PbSnSSe in R3m; PBEsol; a-axis lattice constant 4.188 Å; lattice parameter c 20.51 Å; theoretical density 6.986 g/cc; mean NN distance 2.925 Å
SnCuNi2 in #216, at 1.5 gigapascals; PBEsol; DOS near E_F (about ±0.2 eV) 0.540 states/eV per atom; Fermi-surface average of v_F 6.300 10⁵ m/s
SnGaCu6 in #25, biaxially strained by -0.8% in the (001) plane; PBEsol; E_strain 1.116 meV per atom; mean in-plane stress σ_∥ (positive = tensile) -1.585 GPa
CoMgGeO4 in #74, biaxially strained by -0.5% in the (010) plane; MACE-MPA-0 (machine-learned potential); E_strain 0.448 meV per atom; mean in-plane stress σ_∥ (positive = tensile) -1.311 GPa
hexagonal lutetia; PBEsol; atomic volume 12.6 A^3/atom; vs experiment: Lu2O3 (I213): volume = 14.02 Å³/atom (diffraction)
LuYO3 in #156, ordered P3m1 structure with 17% unlike-atom pairs; MACE-MPA-0 (machine-learned potential); formation enthalpy -3.70 eV atom⁻¹
Fe2Co2Ni in I4mm; PBEsol; DOS near E_F (about ±0.2 eV) 1.254 states/eV per atom; spin polarization around the Fermi energy -74.13 %; largest on-site spin moment 2.553 μ_B
In2CdGeO6 in #187, at 2.5 gigapascals; PBEsol; calculated E_g 0.00 eV
manganese(II) sulfide in #166; PBEsol; theoretical density 4.528 g/cc; mean NN distance 2.517 Å; a-axis lattice constant 3.574 Å; lattice parameter c 8.654 Å; mean bond length between the S site and its 6 nearest neighbours 2.517 Å; vs experiment: MnS (Fm-3m): density = 4 g/cm³
rutile stannic oxide in #136, at 4.5 gigapascals; PBEsol+U; calculated direct gap E_g,dir 1.111 eV; vs experiment: SnO2 (P42/mnm) at ambient pressure: band gap = 3.6 eV (300 K, optical)
Ge2SbAsTe5 in #156; PBE0@PBE (remark: doubtful: the step to a band edge, which was taken from another method's bands, may not hold here); calculated direct gap E_g,dir 0.985 eV
InAg3 in #164, ε_biax = +2.4% in the (0001) plane, all other strains zero; PET-OMat-S (machine-learned potential); E_strain 10.69 meV per atom; mean in-plane stress σ_∥ (positive = tensile) 3.316 GPa
SnHgEr in #216; PBEsol; theoretical density 10.07 g/cc; mean NN distance 2.964 Å; a-axis lattice constant 6.846 Å; mean bond length between the Hg site and its 8 nearest neighbours 2.964 Å
WReSe4 in P-6m2; LDA; DOS near E_F (about ±0.2 eV) 0.580 states/eV per atom; largest on-site spin moment 0.001 μ_B; spin polarization around the Fermi energy 1.78 %
GaInSc2O6 in #164, ε_[11-20] = +1.5%, uniaxial; PBEsol; calculated direct gap E_g,dir 1.875 eV
Mo4WTaP6 in #25, biaxially strained by +1.6% in the (010) plane; PBEsol; distance from P to its farthest first-shell neighbor 2.502 Å; out-of-plane strain ε_⊥ for the (010) orientation -1.038 %
WTaSe4 in #59, ε_[001] = +1%, uniaxial; PBEsol (remark: doubtful); DOS near E_F (about ±0.4 eV) 0.454 states/eV per atom
VTaN2 in #38; MACE-MPA-0 (machine-learned potential); softest optical mode frequency at q = 0 (negative if unstable) 92.18 1/cm
MoN in P63/mmc, +1.6% biaxial strain in the (0001) plane; revPBE; calculated E_g 0.00 eV; vs experiment: unstrained MoN (hexagonal, ordered, P63mc): band gap = 0 eV (a metal, no gap)
ordered Cd0.5Zn0.5O in #156; LDA (remark: doubtful: it includes the strain energy of another functional's geometry); formation enthalpy -1.31 eV atom⁻¹
ordered Ga0.5Al0.5Sb in #160, shear strain of +2.25% between the [1-100] and [11-20] directions; PBEsol; calculated direct gap E_g,dir 0.212 eV
PbMg4SiO8 in #216; HSE06@PBE; calculated E_g 3.44 eV
rutile VO2 in P42/mnm, spins ferromagnetic; PBEsol; a-axis lattice constant 4.540 Å; lattice parameter c 2.806 Å; theoretical density 4.763 g/cc; mean NN distance 1.907 Å; vs experiment: VO2 (VO2 (R), rutile, P42/mnm): a = 4.53, c = 2.869 Å (polycrystal); VO2 (tetragonal, P42/mnm): density = 4.65 g/cm³ (theoretical density)
Ni2PdCo2Fe5 in #123, ε_[001] = -1.5%, uniaxial; PBE; DOS near E_F (about ±0.2 eV) 1.103 states/eV per atom; spin polarization around the Fermi energy -74.57 %; largest on-site spin moment 2.873 μ_B; applied uniaxial stress (σ > 0 for tension) -2.246 GPa